In the lab, unstrained AlSb (F-43m) shows a volume of 28.86 Å³/atom (diffraction). PBEsol gives hexagonal AlSb [P63/mmc, #194] ((0001) plane strained biaxially by +1%) a V/N of 23 A^3/atom. r²SCAN gives monoclinic GaAl2As2Bi [Cm, #8] a V/N of 26 A^3/atom. In experiments on InN (P63mc), the volume is 15.39 Å³/atom (diffraction). PET-OMat-S (machine-learned potential) gives hexagonal InN a V/N of 16 A^3/atom. Measurements on ScN (Fm-3m) find a volume of 11.46 Å³/atom (diffraction). r2SCAN+D3(BJ)-ATM predicts that rock salt ScN has a V/N of 11 A^3/atom. In the lab, unstrained SiC (P63mc) shows a volume of 10.34 Å³/atom (diffraction). r²SCAN gives 2H-SiC [P63mc] (+0.5% uniaxial strain along [11-20]) a V/N of 10 A^3/atom. When unstrained Ti (P63/mmc) is measured, the volume is 17.64 Å³/atom (diffraction). SG4 gives omega-Ti ([1-100] axis strained uniaxially by +2.4%) a V/N of 17 A^3/atom. MS1 predicts that tetragonal B2AsP [P-4m2, #115] has a V/N of 13 A^3/atom. HSE06 gives tetragonal HfPtPd2 [I4/mmm, #139] a V/N of 16 A^3/atom. r2SCAN+SOC gives hexagonal Sc2SbBi [P63/mmc, #194] (P = 1 GPa) a V/N of 26 A^3/atom. HSEsol predicts that Cs2RhF5 [P4/mmm] has a V/N of 21 A^3/atom. MACE-MPA-0 (machine-learned potential) gives orthorhombic Ba2Mg3CdSb4 [C222, #21] a V/N of 32 A^3/atom. HSE12s gives rhombohedral Y2Pt3Si [R-3m, #166] a V/N of 18 A^3/atom.